According to DFT (r2SCAN), Ca4ZnSi7 (C2) has a shear elastic modulus of 46 GPa and a Young's modulus (Y) of 112 GPa.

According to Eliashberg theory (on r2SCAN's linear response, with PBEsol's spin-orbit correction), TaNbPo6 (Amm2) (spin-orbit: if heavy) has a clean-limit coherence length (r2SCAN, with any SOC correction) of 175 nm and a product λ⟨ω²⟩ of EPC constant and mean square phonon frequency of 91 meV².

At the r2SCAN+rVV10 level, CdCaSi (No. 216) shows a net magnetic moment μ of 0.0 μB/atom.

At the DFT (r2SCAN) level, Zn2W3O8 (P63mc) shows a shear elastic modulus of 76 GPa and a Young's modulus (Y) of 201 GPa.

According to the bands' velocities (r2SCAN, with PBEsol's spin-orbit correction), AlPt2Sc (No. 194) (spin-orbit: if heavy) has a Drude plasma frequency from r2SCAN, SOC-corrected where applicable of 4.38 eV.

At the r2SCAN+rVV10 level, KRb2Te3 (No. 55) shows a ρ of 4.35 g/cc, a formation energy with respect to competing phases of 31 meV atom⁻¹ and a cohesive energy of the solid of 2.68 eV per atom.

At the r2SCAN+rVV10 level, Sr11O8 (R-3m) shows a formation energy of -2.5 eV per atom.

At the DFT (r2SCAN) level, fluorite-type Ga2Pt shows a net magnetic moment μ of 0.0 μB/atom.

According to DFT (r2SCAN), half-Heusler PdLuSb has a shear elastic modulus of 50 GPa and a Young's modulus (Y) of 128 GPa.

According to DD-r2SCANH with spin-orbit coupling, WMgO4 (No. 2) has a computed E_gap of 8.5 eV. Experiment gives WMgO4 (wolframite, monoclinic, P2/c) a band gap of 4.06 eV.

According to hybrid DFT (HSE06), MgSnVO3F3 (P21) (temperature: 300) (remark: without scattering by spins) has a κ_L along the highest-κ_L direction (BTE, HSE06, 300 K) of 17.01 W m⁻¹ K⁻¹, a direction-averaged LTC in the isotopically pure limit at 300 K (phonon BTE at the HSE06 level) of 9.89 W m⁻¹ K⁻¹, a lattice contribution to the a-axis thermal conductivity at 300 K (HSE06 + BTE) of 4.59 W m⁻¹ K⁻¹, a lattice thermal conductivity along the b axis at 300 K from the Boltzmann transport equation with HSE06 of 7.75 W m⁻¹ K⁻¹ and a HSE06 lattice thermal conductivity κ_lat in the c direction at 300 K from the phonon Boltzmann equation of 17.01 W m⁻¹ K⁻¹.

According to r2SCAN+rVV10, Zn3InPS3 (R3m) has a ρ of 4.34 g/cc, a formation energy with respect to competing phases of 59 meV atom⁻¹ and a cohesive energy of the solid of 3.32 eV per atom.

According to DFT (r2SCAN), NiScC2 (No. 129) has a bulk modulus of 197 GPa.

At the DFT (r2SCAN) level, Cs2SnBr3F3 (P213) shows a computed minimum direct band gap of 3.36 eV.

At the DFT (r2SCAN) level, GaPt2Pd3I2 (No. 119) shows a bulk modulus of 29 GPa.

At the r2SCAN, with independent particles level, Ni5Te4 (No. 87) shows a k (film, λ = 365 nm) of 1.78 and a real part of the film's complex refractive index at 365 nm of 1.92.

At the DFT (r2SCAN) level, Ag3PS4 (No. 31) shows a formation energy of -0.3 eV per atom.

At the r2SCAN+rVV10 level, IrLiSe2 (No. 166) shows a formation energy of -0.7 eV per atom.

According to r2SCAN0, AlSnF5 (P212121) has a net magnetic moment μ of 0.0 μB/atom.

According to DFT (r2SCAN), the (111) surface of Li2PdGa (F-43m) has a surface energy per unit area of 0.8 J/m².

According to DFT (r2SCAN), TiGeAs (P4/nmm) (spin-orbit: if heavy) has a r2SCAN electron-phonon resistivity at 300 K in the lowest-resistivity direction, including any SOC correction of 17.03 μΩ cm, a ρ_max/ρ_min over directions (r2SCAN, SOC-corrected where applicable) of 6.23, a phonon-limited electrical resistivity at 77 K from the Ziman formula of 3.11 μΩ cm, a r2SCAN phonon-limited temperature coefficient of resistivity α at 300 K with any correction for spin-orbit coupling of 0.374 % per K, an electron transport relaxation time τ_tr at 300 K (Drude model, r2SCAN, incl. any SOC correction) of 9.3 fs and a Drude plasma frequency from r2SCAN, SOC-corrected where applicable of 4.71 eV.

According to DFT (r2SCAN), TcMo2Si (No. 131) (spin-orbit: if heavy) has a logarithmic average phonon frequency ω_log in r2SCAN, including any spin-orbit correction of 22.0 meV, a clean-limit λ_L (r2SCAN, SOC-corrected where applicable) of 41 nm, a clean-limit coherence length (r2SCAN, with any SOC correction) of 152 nm, a spread of the SC gap Δ(k) over the FS (r2SCAN, incl. any SOC correction) of 53 % and a λ × mean-squared phonon energy from r2SCAN (SOC correction included, if any) of 344 meV².

At the an index that was given by hand level, BiTa3 (No. 223) (gap: HSE06) (remark: with an index that was given by hand) shows a mask ΔBF between two pitches of 6.0 nm, a thickness giving an optical density (OD) of 3 at a wavelength of 193 nm of 55 nm, a dense-line contrast of the mask of 95.7 %, a real part of the film's complex refractive index at 193 nm of 1.84 and a k (film, λ = 193 nm) of 1.95.

At the DFT (r2SCAN) level, WTiSi4 (No. 22) shows a V/N of 14 A^3/atom.